Computed values

formula, space group, case, theory, remark, result, measured
ScZnAlO4, R3m, uniaxially strained by +1.2% along [0001], DFT-r2SCAN, -, "energy relative to the unstrained cell 1.088 meV/atom; uniaxial stress, positive in tension 2.841 GPa", -
In5P2As2Sb, Cm, uniaxially strained by -0.8% along [100], DFT-HSE06, -, theoretical smallest direct gap 0.489 eV, -
Cu3AsSe4, P-43m, -, TM, -, energy of formation -0.03 eV per atom, "Cu3AsSe4 (I-42m): formation enthalpy = -157.2 kJ/mol (298 K, EMF)"
Cs2Ga2BrCl5, P1, +1% equibiaxial strain in (001), HSE12s, -, theoretical band gap 4.86 eV, -
Ca3Cd, Pm-3m, -, PET-OMat-S (machine-learned potential), -, energy of formation -0.13 eV per atom, -
KYSSe, R3m, -, DFT-PBEsol, -, density 3.736 g/cm³; mean distance to the nearest neighbour 2.883 Å; lattice constant a 4.068 Å; lattice constant c 22.23 Å; mean distance from the K site to its 6 nearest neighbours 3.209 Å, -
LaBiAl2O6, R3, +3% equibiaxial strain in (0001), r2SCAN+D4, without LO-TO splitting, top optical phonon 706 cm⁻¹, -
BAlAs2, Pmm2, -3% biaxial strain in the (001) plane, PET-OMat-S+D3(BJ) (machine-learned potential), -, lowest optical phonon at the zone centre (negative if imaginary) 39.27 cm⁻¹, -
Al4SiC4, P63mc, -0.75% biaxial strain in the (0001) plane, PET-OMAD-S (machine-learned potential), -, volume 11.1 Å³ per atom, "unstrained Al4SiC4 (P63mc): volume = 11.20 Å³/atom (298 K, diffraction)"
BaYB2O6, R-3, -, DFT-HSE06, -, lowest optical phonon at the zone centre (negative if imaginary) 53.01 cm⁻¹, -
TaNb5N3, Cm, -, optB88-vdW, doubtful: it includes the strain energy of another functional's geometry, energy of formation -1.10 eV per atom, -
Rb2CdF4, I4/mmm, -, DFT (LDA), -, mean electron mass 0.48 electron masses, -